## MoNi₃Pd₄ in P4̄m2
EAM (force field) results
bulk modulus B0: 156 GPa

## CdZn₅Se₃S₃ in R3, 1/1 superlattice
Stillinger-Weber (force field) results
bulk modulus B0: 84 GPa

## HfIrSi in Pnma
PET-OMAD-S (machine-learned potential) results
bulk modulus B0: 202 GPa

## Zr₃GaC in Cmcm
SevenNet-0 (machine-learned potential) results
bulk modulus B0: 104 GPa

## Zn4TeSSe2 in P2221, 2 + 2 superlattice
Stillinger-Weber (force field) results
bulk modulus B0: 78 GPa

## AgRuRh₂Co₂ in Pm, 2/2 superlattice
PET-OMat-S (machine-learned potential) results
bulk modulus B0: 157 GPa

## Ca₂ZrSiO₆ in P4/mmm, 1/1 superlattice
vdW-DF3-opt1 results
bulk modulus B0: 180 GPa

## zirconium(IV) oxide (ZrO₂) in P4₂/nmc
PBEsol results
bulk modulus B0: 191 GPa
observed: ZrO2 (P21/c): bulk modulus 159 GPa (powder, 298 K, synchrotron X-ray diffraction under hydrostatic pressure)

## Ca₂SiGeO₆ in R3̄m, 2/2 superlattice
rigid-ion Morse (force field) results
bulk modulus B0: 224 GPa

## Pd3Pt3Cu4 in P2/c, 2 + 2 superlattice
PBEsol results
bulk modulus B0: 214 GPa

## BaSrO₂ in P6̄m2, 1/1 superlattice
PBEsol results
bulk modulus B0: 83 GPa

## Sc4InGaS2 in P-3m1, 2 + 2 superlattice
SevenNet-l3i5 (machine-learned potential) results
bulk modulus B0: 90 GPa

## Mn3Co in P-6m2
MACE-MPA-0 (machine-learned potential) results
bulk modulus B0: 205 GPa

## AlAg in P3̄m1, 2/2 superlattice
PBEsol results
bulk modulus B0: 101 GPa

## GdRuPd in Imma
PET-OMat-S (machine-learned potential) results
bulk modulus B0: 144 GPa

## Ca₆SnGeO₂ in P4/mmm, 1/1 superlattice
SevenNet-l3i5+D3(BJ) (machine-learned potential) results
bulk modulus B0: 70 GPa

## BaPdAgBiSb in P4/nmm, 1/1 superlattice
PET-MAD-S 1.6 (machine-learned potential) results
bulk modulus B0: 60 GPa

## LiBaCaCuO4 in Pmmm, 1 + 1 superlattice
SevenNet-l3i5 (machine-learned potential) results
bulk modulus B0: 81 GPa

## Ti2Nb2MoCo3 in P4mm, 2 + 2 superlattice
PET-OMat-S (machine-learned potential) results
bulk modulus B0: 169 GPa

## FeCo₂Ni₂Pt in Cm, 2/2 superlattice
PET-OMat-S (machine-learned potential) results
bulk modulus B0: 168 GPa

## Co₂NiCuIn₄ in Pmm2
SevenNet-0 (machine-learned potential) results
bulk modulus B0: 118 GPa

## MoPdPt in Cmme, 2/2 superlattice
EAM (force field) results
bulk modulus B0: 171 GPa

## InSn in P4/mmm, 3 + 3 superlattice
PBEsol results
bulk modulus B0: 48 GPa

## CdPbAsP in I2₁2₁2₁, 1/1 superlattice
PET-MAD-S 1.6 (machine-learned potential) results
bulk modulus B0: 53 GPa